formula & space group & theory & net spin moment [μB/atom] & observed \\
\hline
NiFe & C2 & DFT-PBEsol & 1.6 & NiFe (alloy, Fm-3m): saturation moment per atom 1.64 μB (magnetic induction) \\